monoclinic YSc2N3 (C2/m) (lattice fixed to that of Sc2InN3) was studied in DFT-PBE, where its mean nearest-neighbor separation equals 2.251 angstrom and its mean Y-site bond distance (CN = 6) equals 2.331 angstrom.
Within WC, monoclinic In2Pd3Ag3Au2 (Pm) (Pm-ordered, unlike-pair fraction 29%) (remark: doubtful: it includes the strain energy of another functional's geometry) is found to have a total energy with respect to the Pm configuration with 67% unlike-atom pairs of 7.256 meV per atom.
rhombohedral NbK6PSe8 (R3) was studied in PET-MAD-S 1.6 (machine-learned potential), where its bulk elastic modulus equals 17 GPa.
monoclinic ZnSnMg4O6 (P2/m) (at p = 6 GPa) was studied in PBEsol+D3(BJ), where its average electron effective mass equals 0.53 mₑ.
NiAs-type PtSb was studied in DFT-r2SCAN, where its near-Fermi-level density of states (DOS, window half-width ≈ 0.2 eV) equals 0.432 states/eV per atom and its mean magnitude of the group velocity on the Fermi surface equals 8.119 10⁵ m/s.
trigonal AlInScN3 (P3m1) was studied in DFT-PBE, where its calculated Eg^dir equals 1.553 eV.
zinc-blende ZnS (F-43m) was studied in DFT-PBE, where its ρ_calc equals 4.020 g cm⁻³, its mean nearest-neighbor separation equals 2.356 angstrom, its a-axis length equals 5.440 angstrom and its shortest Zn nearest-neighbor distance equals 2.356 angstrom. Measurements on it find a density of 4.09 g/cm³ (sphalerite) and a = 5.411 Å (zincblende, 298 K).
Within DFT (LDA), tetragonal Ge5SiN8 (I-4) is found to have an average electron effective mass of 0.24 mₑ.
A sheet of PtSnSe4 was studied in revPBE, where its calculated band gap equals 0.90 eV.
Within PBE+U, tetragonal Ti2Gd2O5Te2 (I4/mmm) is found to have an average volume per atom of 19.0 A^3/atom.
Within PET-OMat-S (machine-learned potential), hexagonal Ni7Si4 (P-6m2) ((0001) plane strained biaxially by +3%) is found to have an average volume per atom of 12.0 A^3/atom.
monoclinic lithium chromium oxide (C2/m) was studied in DFT-PBEsol, where its average volume per atom equals 8.5 A^3/atom. Experimentally, LiCrO2 (R-3m) has a volume of 8.76 Å³/atom (diffraction).
Within DFT-r2SCAN, NbSiC2 (P63mc) (remark: without LO-TO splitting) is found to have a highest optical phonon frequency at Γ of 715 1/cm.
smithsonite (ZnCO3) (R-3c) was studied in MACE-MPA-0 (machine-learned potential), where its average volume per atom equals 9.9 A^3/atom. Experiment gives it a volume of 9.39 Å³/atom (diffraction).
A sheet of CdSnBr6 (on the lattice of ZnSnBr6) was studied in DFT-PBE, where its E_vac − E_VBM equals 7.08 eV.
MgSc2PbO6 (Imm2) was studied in SevenNet-l3i5+D3(BJ) (machine-learned potential), where its average volume per atom equals 12.3 A^3/atom.
Within DFT-PBEsol, a sheet of WSSe is found to have a mean nearest-neighbor separation of 2.456 angstrom, a geometric thickness (center to center of the outermost atoms) of 3.350 angstrom, an a-axis length of 3.167 angstrom and a mean W-site bond distance (CN = 6) of 2.481 angstrom.
Hf2TiNiSi4 (Pm) (+3.6% shear strain between [100] and [010]) was studied in DFT-r2SCAN, where its mean nearest-neighbor separation equals 2.420 angstrom, its shortest Ni nearest-neighbour distance equals 2.224 angstrom and its maximum first-shell bond length around nickel equals 2.283 angstrom.
Within DFT (LDA), monoclinic NbTi3Si8 (Cm) is found to have a calculated band gap of 0.00 eV.
cubic CsO4Cl ((001) plane strained biaxially by +0.8%) was studied in PW91, where its min. optical phonon freq. at Γ (imag. as negative) equals 52.51 1/cm.
HfN (Fm-3m) (on the lattice of HfC) was studied in DFT-PBEsol, where its near-Fermi-level density of states (DOS, window half-width ≈ 0.2 eV) equals 0.329 states/eV per atom and its mean magnitude of the group velocity on the Fermi surface equals 10.25 10⁵ m/s.
Within CHGNet 0.3.0 (machine-learned potential), B2 FeV is found to have a bulk elastic modulus of 220 GPa. Experimentally, FeV (Pm-3m) has a bulk modulus of 176 GPa (ultrasonic pulse-echo).
Within optB86b-vdW, trigonal TiTaCN (P3m1) (lattice fixed to that of TaMoCN) is found to have a density of states at the Fermi level of 0.680 states/eV per atom.
hexagonal Ga2NP (P-6m2) was studied in rev-vdW-DF2 (remark: doubtful), where its near-Fermi-level density of states (DOS, window half-width ≈ 0.2 eV) equals 0.088 states/eV per atom.
Within PET-OMAD-S (machine-learned potential), C15 Ni2Sc is found to have an average volume per atom of 13.2 A^3/atom. When Ni2Sc (Fd-3m) is measured, the volume is 13.72 Å³/atom (diffraction).
trigonal AlGaN2 (P3m1) was studied in DFT-PBE, where its average volume per atom equals 11.2 A^3/atom.
orthorhombic Ni3CoHf2Si4 (C222) was studied in SevenNet-0 (machine-learned potential), where its Hill-averaged shear modulus GH equals 41.90 GPa and its polycrystalline Young's modulus (Hill) equals 116.3 GPa.
Within DFT-r2SCAN, orthorhombic bromine trifluoride (Cmc2_1) ([001] axis strained uniaxially by +2%) is found to have an average electron effective mass of 1.56 mₑ.
Ni (Fm-3m) was studied in DFT (LDA), where its net spin moment equals 0.63 μB/atom. When Ni (Fm-3m) is measured, the saturation moment per atom is 0.616 μB (near 0 K).
rhombohedral SnSi13 (R3) was studied in DFT (LDA), where its formation energy from the elements equals 0.03 eV/atom.
orthorhombic Al8CuNi6Pt (Pmmm) ([001] axis strained uniaxially by -1.5%) was studied in DFT-PBE, where its near-Fermi-level density of states (DOS, window half-width ≈ 0.4 eV) equals 0.345 states/eV per atom.
tetragonal TiHfSr2O6 (P4/mmm) (at p = 8 GPa) was studied in DFT-PBEsol (remark: doubtful), where its hole conductivity effective mass (directional harmonic mean) equals 1.205 mₑ.